DFT results

We ran PET-OMat-S (machine-learned potential) on Ag5Al2 (I4/mmm) and found that its cell volume per atom is 17 Å³/atom.

When monoclinic Nb₁₀Mo (C2/m) is calculated with GFN1-xTB (tight binding), the cell volume per atom is 19 Å³/atom.

We ran HSE06 on Ti4Nb4Ta4CoCu3 (P-43m) (remark: doubtful: the cells may be in different spin or electronic states, so their differences needn't come from the stated change) and found that its cell volume per atom is 16 Å³/atom.

When rhombohedral Sc₄Ag₂HgAl (R3̄m) is calculated with PBEsol, the cell volume per atom is 20 Å³/atom.

We ran r2SCAN on tetragonal CaCuSb₂ (P4/nmm) and found that its cell volume per atom is 24 Å³/atom.

When cubic TiMnFe₄ (F4̄3m) is calculated with PET-OMat-S (machine-learned potential), the cell volume per atom is 12 Å³/atom.

We ran r2SCAN on LuSi2 (I41/amd) and found that its cell volume per atom is 18 Å³/atom. When LuSi2 (P6/mmm) is measured, the volume is 16.44 Å³/atom (diffraction).

We ran PET-OMat-S (machine-learned potential) on orthorhombic HfTiV₂N₄ (Pmm2) (uniaxial strain ∥ [001]: -0.8%) and found that its cell volume per atom is 10 Å³/atom.

When tetragonal Ba₆InAu (I4/mmm) is calculated with HSE06, the cell volume per atom is 51 Å³/atom.

We ran PET-OMAD-S (machine-learned potential) on monoclinic Si₃Se₄ (C2/m) and found that its cell volume per atom is 20 Å³/atom.

When monoclinic MgZn₇O₈ (Cm) is calculated with r2SCAN, the cell volume per atom is 12 Å³/atom.

When trigonal InAlPAs (P3m1) (uniaxial strain ∥ [11̄00]: -3%) is calculated with r2SCAN, the cell volume per atom is 24 Å³/atom.

We ran PET-OMAD-S (machine-learned potential) on PbSi6CGe6 (Cm) (-0.5% biaxial strain in the (001) plane) and found that its cell volume per atom is 20 Å³/atom.

When tetragonal Zr₅MnRh₄ (P4/mmm) is calculated with PET-OMat-S (machine-learned potential), the cell volume per atom is 17 Å³/atom.

We ran rev-vdW-DF2 on WSSe (P3m1) (P3m1 order with 33% unlike pairs) and found that its cell volume per atom is 19 Å³/atom.

When monoclinic Zr₄N₄BrClI₂ (C2) is calculated with r2SCAN+D3(BJ), the cell volume per atom is 23 Å³/atom.

We ran HSE06 on trigonal PbCd₂Te₃ (P3m1) and found that its cell volume per atom is 39 Å³/atom.

We ran vdW-DF3-opt1 on vacancy-ordered double perovskite cesium chloroplatinate (uniaxial strain ∥ [110]: +1.6%) and found that its cell volume per atom is 28 Å³/atom. Measurements on unstrained Cs2PtCl6 (Fm-3m) find a volume of 29.41 Å³/atom (diffraction).

When trigonal ZrSnPtSe₆ (P3m1) ((0001)-plane biaxial strain: +1%) is calculated with rVV10, the cell volume per atom is 25 Å³/atom.

When trigonal HfSn₃S₆Se₂ (P3m1) ((101̄0)-plane biaxial strain: -3%) is calculated with rev-vdW-DF2, the cell volume per atom is 23 Å³/atom.

When KPdF6 (R-3m) is calculated with MACE-MPA-0 (machine-learned potential), the cell volume per atom is 18 Å³/atom.

We ran PET-OMat-S (machine-learned potential) on IrN (F-43m) and found that its cell volume per atom is 13 Å³/atom.

When hexagonal Ti₂PtAl₃ (P6₃/mmc) is calculated with EAM (force field) (remark: doubtful: it relaxed to a cell whose proportions differ from the given one's by over 8%), the cell volume per atom is 17 Å³/atom.

We ran PBEsol on CsNa2VO4 (I-42m) and found that its cell volume per atom is 17 Å³/atom.